First-principles data

[SevenNet-l3i5 (machine-learned potential)] Co₇Rh₃(110) surface in Amm2, 7.8 Å thick: E_surf = 2.36 J m-2
[HSE06] Zn₅S₄Te(100) surface in I-4, 4.3 Å thick: average nearest-neighbor distance = 2.242 Å, vertical distance between the film's topmost and bottommost nuclei = 3.699 Å, minimum nearest-neighbour distance = 2.165 Å
[MACE-MPA-0 (machine-learned potential)] GaTa₆Sb in Pm-3, Nb at the Ta position, 1/24 substitution: substitution energy E_sub = -0.22 eV
[r2SCAN] CuPtZr₂Hf₂ in Pm: theoretical bandgap = 0.00 eV
[MS-PBEl] NbMoS4 in Pmmn, sheet, 1 layer: theoretical bandgap = 0.00 eV
[LDA] Sn2SSe in Pmc21, sheet, 1 layer (remark: doubtful: it includes the strain energy of another functional's geometry): formation enthalpy = -0.34 eV atom⁻¹
[r²SCAN+D3(BJ)] Zr₄HfSe₁₀ in C2/m, sheet, 2L: cleavage energy = 0.38 J m-2
[r2SCAN] ZnCdMgSe₂S in C2: electron effective mass m* = 0.17 m₀
[PBEsol] Zr₃Ba₂O₈ in C2/m: arithmetic mean of the Voigt and Reuss shear moduli = 40.80 GPa, aggregate Young's modulus Y (VRH) = 108.8 GPa, isotropic Poisson ratio (VRH) = 0.334, longitudinal sound velocity vl (polycrystalline) = 5.555 km/s, polycrystalline transverse sound velocity = 2.775 km/s, Debye temperature (elastic) = 365.5 K
[r2SCAN] In₂PtBa(001) surface in Cmcm, 12.0 Å thick: average nearest-neighbor distance = 2.886 Å, vertical distance between the film's topmost and bottommost nuclei = 10.96 Å, minimum nearest-neighbour distance = 2.731 Å
[PBEsol] ZnNiBaAs₂(100) surface in I-4m2, 6.1 Å thick: density of states within about 0.2 eV of the Fermi energy = 0.709 states/eV per atom
[HSE06] TlGdTe₂(11-20) surface in R-3m, 8.8 Å thick: largest local magnetic moment (spin contribution) = 6.914 μ_B
[r2SCAN] Nb₃Te₄ in P6₃/m, I at the Te position (6-fold site), 1/16 substitution: unit-cell edge length a = 10.87 Å, lattice constant c = 3.667 Å, average nearest-neighbor distance at the 6-coordinate dopant site = 3.044 Å, relative change in mean atomic volume = 1.250 %
[GW (G₀W₀@r²SCAN)] wurtzite-derived Mg₂PN₃: theoretical widest band gap in the vicinity of the Fermi level = 5.502 eV, theoretical energy separation between the highest filled and lowest empty states = 5.502 eV; vs lab value: band gap = 5.3 eV (powder, N K-edge X-ray emission and absorption spectroscopy)
[HSE06] Au₃Na₂RbSb₂ in R-3m: formation enthalpy = -0.46 eV atom⁻¹
[N12] Y3PBi2 in P-3m1, (10-10) surface, 14.6 Å film: work function = 3.05 eV
[PBEsol] pyrite-type SnO2 in Pa-3, Be substituting for Sn, 1 in 16: total spin magnetic moment of the cell = 2 μ_B, largest local magnetic moment (spin contribution) = 0.428 μ_B
[r2SCAN] β-gallium sesquioxide, Ni at the Ga position (6-fold site), 25% Ni-doped: total spin magnetic moment of the cell = 1 μ_B, largest local magnetic moment (spin contribution) = 0.932 μ_B
[HSE06] Pb2STe in C2/m: mean atomic volume = 30.3 Å³ per atom
[PBEsol] HfRuPtSi2 in I-4m2, neutral Ru-on-Pt antisite, 45-atom cell, from the pure elements: E_f = 0.23 eV
[PBEsol] In₆Mg₂Sr(100) surface in Immm, 4.4 Å thick: work function = 3.54 eV
[HSE06] pyrochlore Mn₂Sc₂O₇, Cr at the Mn position, 1/8 substitution: unit-cell edge length a = 9.558 Å, average nearest-neighbor distance at the 6-coordinate dopant site = 1.878 Å, relative change in mean atomic volume = 0.194 %
[PBEsol] CdZn4S2Se3 in Imm2, (100) surface, 7.9 Å film: E_surf = 0.41 J m-2
[PBEsol] Ga₂PdRhLa in P4/nmm, neutral Pd-on-Rh antisite, 30-atom host supercell: density of states within about 0.4 eV of the Fermi energy = 0.585 states/eV per atom
[r2SCAN] W₃V₃Ge₂(10-10) surface in R32, 3.9 Å thick: work function = 4.29 eV
[optB88-vdW] Al₇P₂As₅ in I-4m2, Zn at the Al position (site 2 of 4), 1/14 substitution: theoretical widest band gap in the vicinity of the Fermi level = 1.296 eV, theoretical energy separation between the highest filled and lowest empty states = 0.000 eV
[HISS+SOC] Ni2Ga2Al in P-3m1, (11-20) surface, 4.0 Å film: theoretical bandgap = 0.00 eV
[r2SCAN] IrTa in Pmma, Mg at the Ir position (site 1 of 2), 1/12 substitution: density of states within about 0.4 eV of the Fermi energy = 0.743 states/eV per atom
[PBEsol] Mo3Si4C7 in R3m: density of states within about 0.4 eV of the Fermi energy = 0.357 states/eV per atom
[MACE-MPA-0 (machine-learned potential)] Hf3Zn2In in P4/mmm: bulk modulus = 104 GPa
[HSE06] RuMo₄Ti₃N₈ in Cm, neutral vacant N site (site 3 of 8), 32-atom host supercell: density of states within about 0.4 eV of the Fermi energy = 0.255 states/eV per atom
[PBEsol] Li₄NaNBr₂(11-20) surface in R-3m, 9.5 Å thick: E_surf = 0.34 J m-2